We ran HSE on tetragonal Ir₄Nb (I4/m) and found that its single-crystal elastic constant C33 is 537.7 GPa, its single-crystal elastic constant C44 is 250.9 GPa, its ν (Hill average) is 0.260, its longitudinal wave speed cL in a polycrystal is 5.596 km/s, its vt (polycrystal) is 3.189 km/s and its Debye temperature from elastic constants is 431.7 K.

When trigonal Al₃CuLu₂ (P3m1) is calculated with GGA-PBEsol (remark: without LO-TO splitting), the highest phonon wavenumber at q = 0 (without LO–TO splitting) is 382 cm-1.

We ran vdW-DF2 on hexagonal GaMg₂ (P6̄2m) and found that its density of states within about 0.2 eV of the Fermi energy is 0.367 states/eV per atom.

We ran DD-PBE0 on EuFCl (P4/nmm) and found that its maximum atom-resolved spin moment is 6.855 μB.

When tetragonal AlCuLaSi₂ (I4mm) (using the LaPtAlSi₂ cell parameters) is calculated with rVV10, the density of states within about 0.2 eV of the Fermi energy is 0.280 states/eV per atom.

We ran DFT-LDA on rhombohedral BiC₂O₆Sb (R3m) and found that its atomic volume is 12 Å³ per atom.

When skippenite (Bi₂Se₂Te) (R3̄m) (at 3 GPa) is calculated with r2SCAN+D3(BJ), the theoretical Eg (direct) is 0.826 eV. Experiment gives Bi2Se2Te (alloy, R-3m) at ambient pressure a band gap of 0.25 eV (ARPES at 10-80 K).

We ran GGA-PBEsol on rhombohedral Al₃Ga₂PSb₄ (R3m) (sheared by +3% between the [0001] and [112̄0] axes) (remark: doubtful: the gap is so narrow that the bands may be crossed or inverted) and found that its theoretical Eg (direct) is 0.028 eV.

When tetragonal lanthanum digermanide (LaGe₂) (I4₁/amd) (using the LaSi₂ cell parameters) is calculated with r2SCAN+rVV10, the density of states within about 0.2 eV of the Fermi energy is 0.416 states/eV per atom.

We ran r²SCAN on trigonal Cd₅HgSe₂Te₄ (P3m1) and found that its lowest zone-center optical phonon frequency (negative if imaginary) is 17.00 cm-1, its average κL at 300 K is 1.687 W/m-K, its κL (⊥ c, 300 K) is 1.865 W/m-K and its average lattice thermal conductivity of the isotopically pure crystal at 300 K is 1.699 W/m-K.

We ran BLYP on V10NiPt (P-1) and found that its density of states within about 0.4 eV of the Fermi energy is 1.046 states/eV per atom.

We ran r²SCAN on cubic AlCoMn₂ (F4̄3m) (sheared by +3% between the [110] and [001] axes) (remark: without LO-TO splitting) and found that its highest phonon wavenumber at q = 0 (without LO–TO splitting) is 353 cm-1.

When orthorhombic LaPtRh (Imma) is calculated with r2SCAN+SOC, the atomic volume is 19 Å³ per atom.

When cubic mercury peroxide (HgO₂) (Pa3̄) is calculated with PET-MAD-S 1.6 (machine-learned potential) (remark: without LO-TO splitting), the highest phonon wavenumber at q = 0 (without LO–TO splitting) is 866 cm-1.

When cubic AuCa₂Pd (Fm3̄m) is calculated with HSEsol, the theoretical electronic band gap is 0.0 eV.

When rhombohedral AgBr₆LiTe (R3) is calculated with r2SCAN+rVV10, the theoretical electronic band gap is 2.3 eV.